Computed values

Formula, Space group, Case, Theory, Remark, Calculated electronic band gap [eV], observed
Ga2SeSTe, "Cc, no. 9", -, HSE12, -, 3.06, -
Nb2TiGe6 (001) surface, "C222, no. 21", 20.3 Å thin film, PBEsol, -, 0.00, -
AlAuScLi (110) surface, "F-43m, no. 216", 4.5 Å thin film, r²SCAN, doubtful: the gap is so narrow that the bands may be crossed or inverted, 0.06, -
In3La5 (100) surface, "I4/mcm, no. 140", 12.7 Å thin film, HSE06, -, 0.00, -
Cs2PoAt6, Fm-3m, "(111) surface, 20.7 Å film", optB88-vdW, -, 1.07, -
tetragonal GeP (110) surface, "I4mm, no. 107", 12.5 Å thin film, r²SCAN, -, 0.00, bulk GeP (C2/m): band gap = 0.9 eV
InCu2Hf, "Fm-3m, no. 225", -, HSE06, -, 0.00, -
Sc5Zn4Al, P4/mmm, "(101) surface, 9.7 Å film", HSE06, -, 0.00, -
LaAg2Si2, I4/mmm, "(100) surface, 6.4 Å film", HSE06, -, 0.00, -
VLaO4 (001) surface, "I41/a, no. 88", 8.9 Å thin film, HSE06, -, 4.57, "bulk VLaO4 (monoclinic monazite, P21/c): band gap = 3.5 eV (powder)"
HgFr4P2, "C2/m, no. 12", -, r²SCAN, -, 0.58, -
AlAg2La8 (110) surface, "C2/m, no. 12", 4.9 Å thin film, HSE06, -, 0.00, -